First-principles data

SnSiGe2O8 (P2/m) (+3.38% shear strain between [001] and [010]) was studied in GGA-PBE, where its calculated E_gap equals 1.43 eV.
Within GGA-PBEsol, beta-MoGe₂ (-0.5% biaxial strain in the (001) plane) is found to have a mean atomic volume of 14.7 Å³ per atom. When unstrained MoGe2 (Pnma) is measured, the volume is 15.65 Å³/atom (diffraction).
SrMnFeF₇ (C2) was studied in PBE+U, where its maximum atom-resolved spin moment equals 4.660 μB.
Within GGA-PBEsol, L11 NiCu (R-3m) is found to have an E_f of 0.01 eV/atom.
Li2O3 (Pn-3m) was studied in LDA (remark: doubtful), where its average DOS within approximately ±0.2 eV of the Fermi level equals 0.420 states/eV per atom.
FeTaO₄ (Cmmm) was studied in LDA+U (remark: not the ground state), where its net spin moment equals 0.83 μ_B/atom.
CuS (P4₂/mmc) (+1.6% uniaxial strain along [100], other dimensions held) was studied in GGA-PBEsol, where its mean NN distance equals 2.271 angstrom, its minimum first-shell coordination distance d_min of S equals 2.267 angstrom and its maximum first-shell bond length around sulfur equals 2.281 angstrom.
Within EAM (force field), FePtNi (I4mm) is found to have a lowest zone-center optical phonon frequency (negative if imaginary) of 169.7 cm^-1.
L10 FePt (P4/mmm) (-1% biaxial strain in the (001) plane) was studied in GGA-PBE, where its calculated E_gap equals 0.00 eV.
ordered InP₀.₄As₀.₆ (Imm2) was studied in PET-MAD-S 1.6+D3(BJ) (machine-learned potential), where its mean atomic volume equals 26.9 Å³ per atom.
HfZr₅N₆ (P-6m2) was studied in GGA-PBE, where its lattice parameter a equals 3.185 angstrom, its c lattice constant equals 16.47 angstrom, its volumetric mass density equals 8.246 g/cm^3, its mean NN distance equals 2.290 angstrom, its minimum first-shell coordination distance d_min of N equals 2.276 angstrom and its maximum first-shell bond length around nitrogen equals 2.307 angstrom.
Within GGA-PBE, NaBeAs (F-43m) is found to have a static dielectric constant of 13.3.
Within WC, Fe₂Pt₃PdNi₂ (Pmm2) is found to have an average DOS within approximately ±0.2 eV of the Fermi level of 0.881 states/eV per atom, a spin polarisation of the electronic states near the Fermi level of -53.95 % and a maximum atom-resolved spin moment of 3.150 μB.
Within PBE+D3(BJ), ordered RuCl₁.₅Br₁.₅ (Pm) (-0.5% biaxial strain in the (001) plane) (remark: doubtful) is found to have an average DOS within approximately ±0.4 eV of the Fermi level of 0.572 states/eV per atom.
PF₅ (P6₃/mmc) (+2.25% shear strain between [1-100] and [0001]) was studied in r2SCAN+D3(BJ) (remark: doubtful), where its hole effective mass (harmonic mean over directions) equals 8.034 m_e.
Within revTPSS, Al₂Cu (I4/mcm) (at 9 GPa) (remark: doubtful: it includes the strain energy of another functional's geometry) is found to have an enthalpy difference with respect to the I4/mmm structure of -53.65 meV atom⁻¹.
ordered Ge₀.₃₇₅Si₀.₆₂₅ (Pmm2) (+3% biaxial strain in the (001) plane, other dimensions held) was studied in Tersoff (force field) (remark: without LO-TO splitting), where its highest optical phonon frequency at Γ equals 480 cm^-1.
CeMg (Pm-3m) (+1.6% uniaxial strain along [001]) was studied in GGA-PBEsol, where its average Fermi velocity equals 0.917 10⁵ m/s, its strain energy Es equals 0.386 meV atom⁻¹ and its longitudinal stress in uniaxial tension (+) or compression (−) equals 0.249 GPa.
YB₆ (Pm-3m) was studied in r²SCAN (remark: without LO-TO splitting), where its highest optical phonon frequency at Γ equals 1346 cm^-1.
Within rVV10, ZrSn₃Te₈ (P-3m1) is found to have a mean atomic volume of 32.8 Å³ per atom.
Within GGA-PBEsol, cubic CsPbF₃ (Pm-3m) is found to have a lattice parameter a of 4.817 angstrom, a volumetric mass density of 5.900 g/cm^3 and a mean NN distance of 2.608 angstrom. Experimentally, it has a = 4.81 Å (perovskite, high-temperature form) and a density of 6 g/cm³.
CsCuMoS₄ (F-43m) was studied in HSEsol, where its calculated E_gap equals 2.30 eV.
CuSnO2 (P4mm) was studied in LDA, where its average DOS within approximately ±0.2 eV of the Fermi level equals 0.375 states/eV per atom and its average Fermi velocity equals 3.772 10⁵ m/s.
Within GGA-PBEsol, B2 PdAl is found to have an average DOS within approximately ±0.2 eV of the Fermi level of 0.319 states/eV per atom and an average Fermi velocity of 9.740 10⁵ m/s.
A 2D sheet of SnSb₂Te₄ was studied in PW91, where its calculated E_gap equals 0.63 eV.
Within SevenNet-0 (machine-learned potential), WTiO₄ (Cmmm) (-3% biaxial strain in the (100) plane) (remark: doubtful: it relaxed to a cell whose proportions differ from the given one's by over 8%) is found to have a strain energy Es of 30.39 meV atom⁻¹ and an average in-plane stress (σxx + σyy)/2 (tensile > 0) of -14.74 GPa.
Within PBE+D3(BJ), In₂AlGaSSe₃ (P3m1) (+1.6% uniaxial strain along [1-100], other dimensions held) is found to have a mean NN distance of 2.541 angstrom, a minimum first-shell coordination distance d_min of Se of 2.486 angstrom and a maximum first-shell bond length around selenium of 2.630 angstrom.
Within PET-MAD-S 1.6 (machine-learned potential), LuYOsZn (F-43m) is found to have a shear modulus (VRH average) of 35.63 GPa, a polycrystalline Young's modulus (Hill) of 95.22 GPa, an elastic stiffness constant C11 of 131.4 GPa, an elastic stiffness constant C12 of 79.54 GPa, an elastic stiffness constant C44 of 44.11 GPa and a νH of 0.336.
Within r²SCAN, MgCdPb₂O₄ (P4mm) (remark: doubtful: it includes the strain energy of another functional's geometry) is found to have an E_f of -1.45 eV/atom.
Within GGA-PBE, GaAl₂Sb₃ (I-4m2) is found to have a hole effective mass (harmonic mean over directions) of 0.129 m_e.
Within r²SCAN, HfZr₂Nb₂N₅ (R3m) (-1% uniaxial strain along [0001]) is found to have an average DOS within approximately ±0.2 eV of the Fermi level of 0.341 states/eV per atom, a strain energy Es of 1.095 meV atom⁻¹ and a longitudinal stress in uniaxial tension (+) or compression (−) of -2.862 GPa.
Within GGA-PBEsol, FeCoB (Ima2) (-1.5% biaxial strain in the (001) plane) is found to have a net spin moment of 0.94 μ_B/atom.